BLYP run on tetragonal MgSeO4 in I-4, #82, S_Se center, 1 in 8 finished: calculated largest energy gap near the Fermi level = 3.992 eV, calculated HOMO-LUMO energy gap ΔE_HL = 3.992 eV
PBEsol run on monoclinic Ag4CdGe2S7 in Cc, #9, Se_Ge center (site 2 of 2), 1 in 4 finished: calculated largest energy gap near the Fermi level = 0.776 eV, calculated HOMO-LUMO energy gap ΔE_HL = 0.776 eV
LDA run on cubic ordered Sr0.25Ca0.75O in Pm-3m, #221 finished: calculated largest energy gap near the Fermi level = 3.109 eV, calculated HOMO-LUMO energy gap ΔE_HL = 3.109 eV
PBEsol run on tetragonal ordered In0.25Al0.75As0.5Sb0.5 in P-4m2, #115, neutral V_Al center (next to 2 As and 2 Sb), 32-atom cell finished: calculated largest energy gap near the Fermi level = 0.499 eV, calculated HOMO-LUMO energy gap ΔE_HL = 0.000 eV
PBEsol run on RbKPdC2 in P3m1, Si substituting for C (site 2 of 2), 1 in 12 finished: calculated largest energy gap near the Fermi level = 1.044 eV, calculated HOMO-LUMO energy gap ΔE_HL = 1.044 eV
HSE06 run on FrY2F7 in Cmmm, neutral Fr interstitial, 30-atom cell finished: calculated largest energy gap near the Fermi level = 7.940 eV, calculated HOMO-LUMO energy gap ΔE_HL = 0.187 eV, net μ_spin per cell = 1 μB, highest spin moment of any atom = 0.087 μB
DD-r2SCANH run on Ga2SeS in R-3m, neutral S vacancy, 32-atom cell finished: calculated largest energy gap near the Fermi level = 1.230 eV, calculated HOMO-LUMO energy gap ΔE_HL = 1.230 eV
HSEsol run on monoclinic Ca2TeO5 in C2/c, #15, neutral Te_Ca center, 32-atom cell finished: calculated largest energy gap near the Fermi level = 2.272 eV, calculated HOMO-LUMO energy gap ΔE_HL = 2.272 eV
BLYP run on InGa2Al3Sb6 in Cm, Si substituting for Ga (site 2 of 2), 1 in 6 finished: calculated largest energy gap near the Fermi level = 0.207 eV, calculated HOMO-LUMO energy gap ΔE_HL = 0.000 eV
HSE06 run on triclinic Sr2MgMoO6 in P-1, #2, As_O center (site 1 of 3), 1 in 18 (remark: doubtful: a missing or small moment may come from starting with too little spin, or none) finished: calculated largest energy gap near the Fermi level = 0.851 eV, calculated HOMO-LUMO energy gap ΔE_HL = 0.000 eV, net μ_spin per cell = 0.000 μB, highest spin moment of any atom = 0.003 μB; vs experiment: undoped Sr2MgMoO6 (P-1): optical gap 2.7 eV (at room temperature, from the onset of optical absorption)
r2SCANh run on wurtzite GaP in P63mc, #186, Bi_Ga center, 6.25% Bi finished: calculated largest energy gap near the Fermi level = 1.306 eV, calculated HOMO-LUMO energy gap ΔE_HL = 1.306 eV; vs experiment: GaP (P63mc): band gap 2.19 eV (nanostructure, film, 10 K, photoluminescence excitation)
HSE06 run on tetragonal ordered PbS0.2Se0.8 in I4/m, #87 finished: calculated largest energy gap near the Fermi level = 0.695 eV, calculated HOMO-LUMO energy gap ΔE_HL = 0.695 eV